| crystal | symmetry | case | measured | functional | remark | result |
|---|---|---|---|---|---|---|
| Ta6Ga5 | P6_3/mmc, hexagonal | neutral V_{Ta} center (11-fold site), calculated in a cell of 44 atoms | - | r2SCAN | - | mean radial displacement of the defect's first coordination shell (positive outward) -0.124 Å; maximum host-atom displacement 0.489 Å |
| Fe13Co2Ir | P4/mmm, tetragonal | - | - | PBEsol | - | bulk modulus B0 212 GPa |
| Hf3Co4Ge4 | Immm, orthorhombic | - | - | PBEsol | - | unit-cell parameter a 3.778 Å; unit-cell edge length b 6.538 Å; c lattice constant 12.73 Å |
| AsNF2 | Cmc2_1, orthorhombic | - | - | r²SCAN+D3(BJ) | - | V/N 14.9 Å^3/atom |
| (101) Pb2SSe surface | I4_1/amd, tetragonal | t_film = 10.7 Å | - | r2SCAN | - | surface formation energy 0.27 J/m^2 |
| (10-10) Pd5Ni surface | R32, rhombohedral | t_film = 4.0 Å | - | PBEsol | - | N(E) within ~0.2 eV of EF 1.683 states/eV per atom; spin polarisation near the Fermi level -51.55 %; maximum atom-resolved spin moment 1.093 μ_B |
| (100) La3B2N4 surface | Immm, orthorhombic | t_film = 7.2 Å | - | HSE06 | - | N(E) within ~0.2 eV of EF 0.272 states/eV per atom |
| MgBiS2Br | - | (100) film, ~13 Å thick, indexed on the ordered crystal's axes, outermost Bi replaced by In | - | HISS | - | IP 6.15 eV |
| (101) Ti3Sb surface | I4/mcm, tetragonal | t_film = 9.3 Å | - | PBEsol | - | N(E) within ~0.2 eV of EF 1.148 states/eV per atom |
| Y3Ag3SnSe8 | R-3m, rhombohedral | Cd_{Ag} center, on 1 of 6 sublattice sites | - | HSE06 | - | theoretical widest band gap in the vicinity of the Fermi level 0.582 eV; theoretical occupied-unoccupied gap 0.000 eV |
| (001) Co4GaSe8 surface | F-43m, cubic | t_film = 10.0 Å | - | HSEsol | doubtful: it includes the strain energy of another functional's geometry | surface formation energy 0.43 J/m^2 |
| TiZn3 | - | (0001) film, approximately 8 Å thick, with Pt on the outermost Zn sites | - | HISS | - | theoretical band gap 0.00 eV |
| AlB2-type CrB2 | P6/mmm | (10-11) surface, 5.8 Å film | CrB2 (P6/mmm): work function = 3.18 eV (extrapolated to 0 K from linear high-temperature dependence) | r2SCAN | doubtful | work function φ 4.95 eV |
| CdTe | Pbca, orthorhombic | - | CdTe (F-43m): volume = 34.01 Å³/atom (diffraction) | r2SCAN | - | V/N 37.0 Å^3/atom |
| TaPtSSe3 | P3m1 | As substituting for Se (site 3 of 3), 1 in 12 | - | rev-vdW-DF2 | - | N(E) within ~0.4 eV of EF 0.488 states/eV per atom |
| LaRuSi2 | P2_1/m, monoclinic | Ba_{La} center, on 1 of 8 sublattice sites | - | r2SCAN | - | N(E) within ~0.4 eV of EF 0.401 states/eV per atom |
| (110) InTeS surface | P2_1/c, monoclinic | t_film = 8.4 Å | - | PBEsol+D3(BJ) | - | work function φ 5.08 eV |
| α-Co | P6_3/mmc, hexagonal | - | ordered moment = 1.71 μB (powder, for Co) | WC | - | N(E) within ~0.4 eV of EF 1.018 states/eV per atom; spin polarisation near the Fermi level -42.13 %; maximum atom-resolved spin moment 1.641 μ_B |
| Mg2Ti3AlS8 | R-3m, rhombohedral | Au_{Mg} center, on 1 of 4 sublattice sites | - | HSE06 | - | N(E) within ~0.4 eV of EF 0.103 states/eV per atom; spin polarisation near the Fermi level 99.86 %; net spin magnetic moment per cell 5 μ_B; maximum atom-resolved spin moment 0.846 μ_B |
| IrRh3Cu3 | P63/m | - | - | optB88-vdW | - | N(E) within ~0.4 eV of EF 1.029 states/eV per atom |
| (100) BaS3 surface | Aea2, orthorhombic | t_film = 13.7 Å | - | r2SCAN | - | surface formation energy 0.30 J/m^2 |
| La4Ge2As | I-42d | Al substituting for Ge, 1 in 8 | - | r2SCAN | - | energy of substitution 1.73 eV |
| Sc5Bi4Se | I4/mmm, tetragonal | - | - | MACE-MPA-0 (machine-learned potential) | - | stiffness matrix element C44 27.27 GPa; isotropic Poisson ratio (VRH) 0.255; aggregate compressional wave velocity VP 3.841 km/s; transverse sound velocity vt of the polycrystalline aggregate 2.203 km/s; ΘD (elastic) 245.8 K |
| IrSn | #164 | erbium-for-iridium substitution, 1 in 18 | - | PBEsol | - | unit-cell parameter a 3.984 Å; c lattice constant 5.680 Å; average bond length at the dopant site (8 nearest neighbors) 2.932 Å; relative variation of the volume per atom 1.674 % |